DFT results

With DFT-PBEsol, we obtain for fluorite-type MgF$_{2}$ a computed energy band gap of 6.27 eV. Measurements on MgF2 (P42/mnm) find an optical gap of 11.8 eV (single crystal, approximate one-photon absorption edge).

Calculations on tetragonal Cu$_{4}$O$_{3}$ (I4$_{1}$/amd) (biaxial ε$_{∥}$ = -4.5%, (001) plane) with WC yield a computed energy band gap of 0.00 eV. Experimentally, Cu4O3 (paramelaconite, I41/amd) has an optical gap of 1.75 eV (298 K, approximate, sputtered film, direct allowed transition assumed, Tauc plot).

With HSE06@PBE, we obtain for trigonal HfSnS$_{4}$ (P-3m1) (-1% uniaxial strain parallel to [11-20]) a computed energy band gap of 1.81 eV.

With DFT (r2SCAN), we obtain for cubic perovskite PbSnO$_{3}$ a computed energy band gap of 2.19 eV. Experimentally, PbSnO3 (Fd-3m) has a band gap of 2.8 eV (powder, UV-vis diffuse reflectance).

Calculations on tetragonal NaBiPb$_{2}$O$_{6}$ (P4mm) with mBJ yield a computed energy band gap of 1.32 eV.

Calculations on monoclinic Ag$_{3}$Cu$_{5}$O$_{4}$ (Cm) (biaxial ε$_{∥}$ = +3%, (001) plane) with HSE06+D3(BJ) yield a computed energy band gap of 1.39 eV.

Calculations on ZrO2 (P42/nmc) (+2.4% biaxial strain in the (001) plane) with GW (G₀W₀@PBE) yield a computed energy band gap of 4.99 eV. As measured, unstrained ZrO2 (tetragonal, P42/nmc) has a band gap of 5.8 eV.

Calculations on HfZrBr4Cl4 (P2) with HSE06@PBE yield a computed energy band gap of 4.36 eV.

With PBEsol+U, we obtain for LiCl (P63mc) a computed energy band gap of 5.83 eV. Measurements on LiCl (Fm-3m) find a band gap of 9.4 eV.

Calculations on monoclinic BaLa$_{2}$ZrO$_{6}$ (P2$_{1}$/c) (-3% uniaxial strain parallel to [010]) with hybrid DFT (HSE06) yield a computed energy band gap of 3.76 eV.

Calculations on ZrSi3Ge4 (P3m1) with DFT-PBEsol (remark: doubtful: the gap is so narrow that the bands may be crossed or inverted) yield a computed energy band gap of 0.02 eV.

With DFT-PBE, we obtain for cubic EuTiO$_{3}$ (ε = +2% along [110], all other strain components zero) a computed energy band gap of 0.00 eV.

Calculations on rhombohedral HfZr$_{2}$V$_{2}$N$_{5}$ (R-3m) with WC yield a computed energy band gap of 0.00 eV.

With DFT-PBEsol, we obtain for L10 FeNi (P4/mmm) (-1% uniaxial strain parallel to [110]) a computed energy band gap of 0.00 eV.

Calculations on trigonal InGa$_{2}$Sb$_{2}$As (P3m1) (at a pressure of 6 GPa) with PBE0@PBE yield a computed energy band gap of 1.59 eV.

With DFT-PBE, we obtain for orthorhombic Sr$_{2}$Cu$_{3}$InO$_{7}$ (Pmmm) (+1% uniaxial strain parallel to [001]) a computed energy band gap of 0.00 eV.